Cd3Mg2S3Se2 [R3m] was studied in hybrid DFT (HSE06), where its calculated Eg (direct) equals 2.560 eV.
Within DFT (r2SCAN), LiNaCl2 [I-42d] is found to have a calculated Eg (direct) of 5.869 eV.
monoclinic indium(II) selenide [C2/m] (+1.5% biaxial strain in the (100) plane) was studied in HSE06+D3, where its calculated Eg (direct) equals 2.099 eV. Experimentally, unstrained InSe (rhombohedral, R3m) has a smallest direct gap of 1.35 eV.
Within DFT (r2SCAN), hexagonal LuCaNaH6 [P-6] (-1.5% biaxial strain in the (0001) plane) is found to have a calculated Eg (direct) of 4.119 eV.
rhombohedral magnesium germanium nitride [R3m] (+3% biaxial strain in the (10-10) plane) was studied in N12-SX, where its calculated Eg (direct) equals 1.390 eV. Experiment gives MgGeN2 (Pna21) a band gap of 4.28 eV (film, optical transmittance).
Within hybrid DFT (HSE06), triclinic Ag4S3O3 [P1] (+2% biaxial strain in the (100) plane) is found to have a calculated Eg (direct) of 0.868 eV.
monoclinic GaInP2 [Cm] was studied in evGW0@PBEsol, where its calculated Eg (direct) equals 1.751 eV. Experiment gives GaInP2 (alloy, F-43m) a band gap of 1.9 eV (295 K).
monoclinic WMgS4 [P2/c] was studied in TASK, where its calculated Eg (direct) equals 0.377 eV.
trigonal CdSr2I6 [P-31m] (at 3 GPa) was studied in DFT (LDA), where its calculated Eg (direct) equals 1.894 eV.
Within GW (G0W0 from r²SCAN), tetragonal Ga2AgLiS4 [I-42m] (+1.2% biaxial strain in the (001) plane) is found to have a calculated Eg (direct) of 2.837 eV.
Within EV93, tetradymite-type Bi2Te2Se [R-3m] (-1.5% uniaxial strain along [1-100]) is found to have a calculated Eg (direct) of 0.648 eV. When unstrained Bi2Te2Se (R-3m) is measured, the band gap is 0.3 eV.
HfZr2SiC4 [P3m1] (+0.75% biaxial strain in the (11-20) plane) was studied in hybrid DFT (HSE06), where its calculated Eg (direct) equals 1.734 eV.
Within hybrid DFT (HSE06), 2H-YCuO2 [P63/mmc] (-0.8% uniaxial strain along [0001]) is found to have a calculated Eg (direct) of 4.046 eV, a strain energy Es of 0.697 meV/atom and a uniaxial stress (+ tensile, − compressive) of -1.813 GPa.
Within evGW@r²SCAN, CaAgP [P63/mmc] is found to have a calculated Eg (direct) of 0.893 eV.
Within mTASK, monoclinic Ag3Cs2H5 [C2/m] is found to have a calculated Eg (direct) of 2.416 eV.
Cs4Na2Li2TeSe3 [Fmm2] (at 1.5 GPa) was studied in hybrid DFT (HSE06), where its calculated Eg (direct) equals 3.392 eV.